SevenNet-l3i5 (machine-learned potential) gives Zr3Mo3GaSn (R3) an atomic volume of 18.5 Å³ per atom.

optB88-vdW predicts that NbMoS3Se (P3m1) (at a pressure of 3 GPa) has a density of states within about 0.4 eV of the Fermi energy of 0.366 states/eV per atom.

PBE predicts that ScInN2 (R-3m) has a softest optical mode frequency at q = 0 (negative if unstable) of 98.93 cm^-1, an orientationally averaged electronic relative permittivity ε_r,∞ of 9.971 and a directionally averaged long-wavelength refractive index of 3.158.

r2SCAN predicts that KNiF4 (C2/m) has a net magnetization of 0.08 μB/atom.

PBE+D3(BJ) gives GaAlAs2 (P-4m2) a calculated energy gap of 1.11 eV.

PBEsol gives SnSi4Ge5 (I-4m2) (biaxially strained by -3.6% in the (001) plane, cell otherwise fixed) (remark: doubtful: the gap is so narrow that the bands may be crossed or inverted) a calculated energy gap of 0.02 eV.

LDA gives Ni2Y (Fd-3m) an atomic volume of 14.2 Å³ per atom. In the lab, it shows a volume of 15.43 Å³/atom (diffraction).

PBEsol gives Ag2SO4 (Fddd) (same cell size and shape as Na2SO4) an average electron effective mass of 0.43 mₑ.

PBE gives Ba2CaHf3O9 (Amm2) (+2.4% [100] uniaxial strain) an atomic volume of 14.7 Å³ per atom.

PBEsol gives α-CsPbI3 (Pm-3m) an atomic volume of 49.2 Å³ per atom. Measurements on CsPbI3 (Pnma) find a volume of 44.51 Å³/atom (295 K, diffraction).

GW (G₀W₀@LDA) gives cubic SrTiO3 (Pm-3m) (+1.2% [111] uniaxial strain) a calculated minimum direct band gap of 3.768 eV. Experimentally, unstrained SrTiO3 (perovskite, Pm-3m) has a smallest direct gap of 3.75 eV (ellipsometry).

r2SCAN predicts that a 2D sheet of Bi2Te3 has an electron affinity χ of 4.42 eV.

PBE+D3(BJ) predicts that Sn2Mo2S7Se (P3m1) (+1% [11-20] uniaxial strain) has a cell parameter a of 3.369 angstrom, a unit-cell parameter c of 24.09 angstrom, a ρ of 5.106 g/cm3, a mean nearest-neighbour (NN) spacing of 2.511 angstrom, a minimum distance from Mo to its nearest neighbors of 2.450 angstrom and a longest Mo bond length in the first coordination shell of 2.463 angstrom.

HSE06 gives ScNbO4 (Pmn2_1) (-3% [001] uniaxial strain) a calculated minimum direct band gap of 3.800 eV. Experiment gives unstrained ScNbO4 (monoclinic wolframite-type, P2/c) a band gap of 4.8 eV (powder, UV-vis diffuse reflectance).

r2SCAN predicts that Pb3CdSe4 (C2/m) ((100) biaxial strain, ε = +1.5%) has a cell parameter a of 13.97 angstrom, a b-axis length of 4.345 angstrom, a unit-cell parameter c of 7.559 angstrom, a ρ of 7.728 g/cm3, a mean nearest-neighbour (NN) spacing of 2.947 angstrom and a minimum distance from Se to its nearest neighbors of 2.896 angstrom.

PBEsol gives NaLaHf2O6 (Amm2) a formation energy from the elements of -3.36 eV/atom.